BLYP predicts that MgZrZn (space group P4/nmm, #129) has a volume of 20.6 Å³/atom. PET-MAD-S 1.6+D3(BJ) (machine-learned potential) predicts that Sr₈SnPbO₁₂ (space group R-3, #148) (uniaxial [11-20] strain of -2%) has a volume of 15.4 Å³/atom. r2SCAN predicts that CoPtNi₆ (space group P-6m2, #187) has a volume of 11.3 Å³/atom. PBEsol gives In₂GaAlSb₄ (space group P3m1, #156) a volume of 31.8 Å³/atom. r2SCAN predicts that Ag₂ZnGeSe₃Te (space group Cm, #8) has a volume of 26.2 Å³/atom. HSE06+D3 predicts that C₅H₅NO (space group P4₁2₁2, #92) has a volume of 9.3 Å³/atom. When it is measured, the volume is 9.10 Å³/atom (295 K, diffraction). r2SCANh gives CdZn₄SeTe₄ (space group Imm2, #44) a volume of 28.5 Å³/atom. r2SCAN predicts that TiLiAu (space group I4mm) (remark: not the ground state) has a volume of 15.7 Å³/atom. LDA gives Sc2FeGa4Sn2 (space group I4/mmm) (-0.75% biaxial strain in the (001) plane) a volume of 17.7 Å³/atom. SCAN+rVV10 predicts that AuAg (space group P4/nmm, #129) has a volume of 17.0 Å³/atom. r2SCAN+D3(BJ) predicts that MnO3Cl (space group Cmc21) (at 2 GPa) has a volume of 15.1 Å³/atom. PET-OMat-S+D3(BJ) (machine-learned potential) predicts that Cd3Zn3SSe5 (space group P3m1) has a volume of 25.0 Å³/atom. PBEsol predicts that Ag3InSe2 (space group R32) has a volume of 21.2 Å³/atom. r2SCAN predicts that MoPF₆ (space group R-3, #148) has a volume of 13.3 Å³/atom. r2SCAN gives Mn₁₄FeSn (space group Amm2, #38) (remark: doubtful) a volume of 15.3 Å³/atom. HISS predicts that Sr₂Ca₂Sn₃GeN₄ (space group Pm, #6) has a volume of 18.9 Å³/atom. PBEsol predicts that TaGe2 (space group Pnma) has a volume of 16.6 Å³/atom. Experimentally, TaGe2 (P6222) has a volume of 15.79 Å³/atom (diffraction). PET-OMAD-S (machine-learned potential) predicts that MgPb₂ZnS₄ (space group I-4, #82) (1 GPa) has a volume of 22.9 Å³/atom. PET-OMAD-S (machine-learned potential) gives ordered In₀.₂₅Ga₀.₇₅N (space group R3m, #160) a volume of 12.4 Å³/atom. LDA gives LaCoPtSi2 (space group P4/nmm) (spins alternating (100) planes) (remark: doubtful) a volume of 16.4 Å³/atom. HSE06 predicts that ZrHf₄Co (space group P4/mmm, #123) has a volume of 20.3 Å³/atom. PBEsol gives Nb₂Ga₃ (space group Cmcm, #63) a volume of 16.0 Å³/atom. PBEsol predicts that Al (aluminum) (space group P6/mmm, #191) has a volume of 18.4 Å³/atom. Experiment gives Al (Fm-3m) a volume of 16.41 Å³/atom (diffraction). PET-OMAD-S (machine-learned potential) gives PdGa₂Br₄Cl₂ (space group I4/mmm, #139) a volume of 25.3 Å³/atom. r2SCAN gives Ca₂PdAu₃Cd₂ (space group P3m1, #156) a volume of 21.6 Å³/atom. PET-OMAD-S (machine-learned potential) gives Ag2ZnSiS4 (space group Pc) (+1.5% uniaxial strain along [010]) a volume of 20.3 Å³/atom. r2SCAN predicts that NaAg₂AlBr₆ (space group Fm-3m, #225) has a volume of 28.0 Å³/atom. PET-OMat-S (machine-learned potential) predicts that Hg5Se4Te (space group Immm) has a volume of 25.4 Å³/atom. PBEsol gives ZrTa7 (space group P4/mmm) a volume of 18.1 Å³/atom. r2SCAN+D3(BJ) predicts that NbS3-I (space group P-1) (-1.6% biaxial strain in the (001) plane) has a volume of 18.6 Å³/atom. PBEsol predicts that trigonal barium disilicide (uniaxial [1-100] strain of -1%) has a volume of 24.3 Å³/atom. Experimentally, unstrained BaSi2 (P-3m1) has a volume of 25.20 Å³/atom (diffraction). r2SCAN+D3(BJ) predicts that C₆I₆ (hexaiodobenzene) (space group P2₁/c, #14) (under biaxial strain of -1.5% in the (001) plane) has a volume of 24.9 Å³/atom. As measured, unstrained C6I6 (P21/c) has a volume of 25.07 Å³/atom (100 K, diffraction).